{"formula": "MnGa2S4", "sg": "I-4", "case": "+3% biaxial strain in the (001) plane", "xc": "r2SCAN meta-GGA", "net spin moment [μB per atom]": 0.71}
{"formula": "Mn2CoGe (manganese cobalt germanide)", "sg": "#216", "case": "[001] axis strained uniaxially by +1.5%", "measured": "unstrained Mn2CoGe (F-43m): saturation moment per atom 0.7475 μB (polycrystal, 5 K, SQUID)", "xc": "DFT-LDA", "net spin moment [μB per atom]": 0.75}
{"formula": "Fe-Sn compound Fe5Sn", "sg": "#65", "case": "lattice fixed to that of Fe5Ge", "xc": "TM", "net spin moment [μB per atom]": 1.90}
{"formula": "Ce-Pd-Bi compound CePdBi", "sg": "#194", "case": "lattice fixed to that of CePdSb", "xc": "DFT-LDA", "net spin moment [μB per atom]": 0.33}